Task: estimate the HSE06 result for Pb(Mg) in wolframite-type MgMoO4 (P2/c, no. 13) (1 in 4).
Answer: calculated widest gap near the Fermi level 2.739 eV and calculated gap between filled and empty levels 2.739 eV
Experimentally, undoped MgMoO4 (C2/m) has a band gap of 4.97 eV (single crystal, optical absorption edge).

Task: estimate the LDA result for a neutral Ru-on-Co antisite in MgRuCoSi (F-43m) (32-atom cell).
Answer: density of states within about 0.4 eV of the Fermi level 0.668 states/eV per atom

Task: estimate the MACE-MPA-0 (machine-learned potential) result for AgInS2O8 (C2/m).
Answer: elastic Debye temperature 287.5 K

Task: estimate the r2SCAN+rVV10 result for a (1 1 0)-oriented surface of L21 MnRu2Sn (8.7 Å film) (remark: not the ground state).
Answer: surface energy 2.25 J/m²

Task: estimate the r2SCAN result for As(N) in Ti4SnSiN2 (P-6m2, no. 187) (1 in 8).
Answer: lattice constant a 3.130 Å, lattice constant c 13.14 Å, mean distance from the doped site to its 6 nearest neighbours 2.357 Å and change in volume per atom 4.951 %

Task: estimate the LDA result for a (10-10)-oriented surface of Fe2Co3Ga (P-3m1, no. 164) (10.3 Å film).
Answer: work function 4.40 eV

Task: estimate the LDA result for YNiB4 (I4/mmm, no. 139).
Answer: density of states within about 0.4 eV of the Fermi level 0.261 states/eV per atom

Q: What does SevenNet-0 (machine-learned potential) give for a neutral Nb-on-Rh antisite in NbRhP (Pnma) (24-atom cell, from the pure elements)?
A: The defect formation energy is 0.43 eV.

Task: estimate the HSE06 result for a (10-10)-oriented surface of V2Mo3Cr4 (P-3m1, no. 164) (3.6 Å film).
Answer: work function 3.94 eV

Q: What does HSE06 give for YInAl2N4 (I-4, no. 82)?
A: The lattice constant a is 4.832 Å and the lattice constant c is 9.028 Å.

Task: estimate the HSE06 result for a (11-20)-oriented surface of BaCaAu2As2 (P-3m1, no. 164) (6.7 Å film).
Answer: ionization potential 3.95 eV

Task: estimate the HSE06 result for neutral V(Ta) in TaNb3C2N2 (P-6m2, no. 187) (32-atom cell, from the pure elements) (remark: doubtful: it includes the strain energy of another functional's geometry).
Answer: defect formation energy 4.82 eV